PET-OMat-S (machine-learned potential) predicts that Li4NCl (R-3m, no. 166) ((0001)-plane biaxial strain: -0.5%) has an energy difference ΔE with respect to the unstrained lattice of 0.218 meV/atom and a mean in-plane normal stress in the tension-positive convention of -0.561 GPa.
rVV10 predicts that hexagonal BN (uniaxially strained by +0.75% along [1-100]) has an atomic volume of 9.2 Å³/atom. Measurements on unstrained BN (P63/mmc) find a volume of 9.04 Å³/atom (diffraction).